Simulation summary

monoclinic Nb6C5 (space group C2/m), V substituting for Nb (site 1 of 2), 1 in 18 by DFT (PBEsol) => density of states within about 0.4 eV of the Fermi energy 0.358 states/eV per atom
Ba2 O5 Pb1 Sr1 (space group P$\bar{4}$2m) by MS1 => average electron effective mass 0.47 m0
chalcopyrite AgAlSe$_2$, Ga at the Ag position (Ga$_{\mathrm{Ag}}$), substituted fraction x = 1/8 by hybrid DFT (HSE06) => calculated widest band gap in the vicinity of the Fermi level 0.843 eV, calculated ε(lowest unoccupied) − ε(highest occupied) 0.843 eV [experiment: undoped AgAlSe2 (I-42d): band gap 2.55 eV]
Hf2 Mo1 O6 (space group C2/m), vanadium at the Hf position, dopant: V, 25% by DFT (PBEsol) (remark: doubtful: the moment doesn't fit the electron count, so bands are partly filled on this k-mesh) => total magnetization of the cell 4.875 Bohr magnetons, largest atomic spin magnetic moment 1.397 Bohr magnetons
MnCu2Zn6 (space group C2/m) by DFT (PBEsol) (remark: not the ground state) => density of states within about 0.2 eV of the Fermi energy 0.427 states/eV per atom, spin polarisation in the vicinity of the Fermi level -34.31 %, isotropic shear modulus μ (Hill approximation) 33.77 GPa, E$_{VRH}$ 92.28 GPa, largest atomic spin magnetic moment 3.149 Bohr magnetons, Poisson's ratio (Voigt–Reuss–Hill average) 0.366
Ni1 Sn1 Y1 (space group P31m), Al at the Sn position (Al$_{\mathrm{Sn}}$), substituted fraction x = 1/9 by DFT (PBEsol) => density of states within about 0.4 eV of the Fermi energy 0.491 states/eV per atom
Cu1 Mg1 O4 Si1 (space group Imma) by DFT (r2SCAN) => largest atomic spin magnetic moment 0.655 Bohr magnetons
W3Mo3Al2 (space group R32), (10-10) surface, 8.1 Å film by DFT (PBEsol) => WF 4.4 eV
In1 O1 Y3 (space group P6$_3$/mmc), neutral O vacancy (V$_{\mathrm{O}}$), 30-atom supercell by DFT (LDA) => density of states within about 0.4 eV of the Fermi energy 0.896 states/eV per atom
Si1 U1 (space group Pnma) by hybrid DFT (HSE06) => calculated band-gap energy 0.0 eV
Cl6 Na1 Rb2 Rh1 (space group P$\bar{3}$m1) by PET-OMat-S (machine-learned potential) => isotropic shear modulus μ (Hill approximation) 3.22 GPa, E$_{VRH}$ 8.52 GPa, C$_{11}$ 20.02 GPa, C$_{12}$ 6.07 GPa, C$_{13}$ 1.00 GPa, C$_{33}$ 17.51 GPa
C1 Ge14 Sn1 (space group P3m1), neutral Sn vacancy (V$_{\mathrm{Sn}}$), 64-atom supercell by DFT (PBEsol) => density of states within about 0.4 eV of the Fermi energy 0.180 states/eV per atom
Cu3 Li1 Te4 Ti1 (space group P$\bar{4}$3m), neutral Te vacancy (V$_{\mathrm{Te}}$), 36-atom supercell, referenced to the pure elements by SCAN+rVV10 (remark: doubtful: it includes the strain energy of another functional's geometry) => formation enthalpy 3.8 eV
Cd3Hg2Se5 (space group Imm2) by optPBE-vdW => calculated ε(lowest unoccupied) − ε(highest occupied) 0.000 eV
Te4 Ti1 (space group P4/mcc) by DFT (r2SCAN) => a-axis lattice constant 6.526 Å, c 7.109 Å, density 6.123 g/cm^3, average nearest-neighbor distance 2.893 Å, min. internuclear distance 2.893 Å
Ag3 Ge1 Mg4 (space group R$\bar{3}$m), neutral Ge vacancy (V$_{\mathrm{Ge}}$), 32-atom supercell, referenced to the pure elements by DFT (r2SCAN) => formation enthalpy 0.6 eV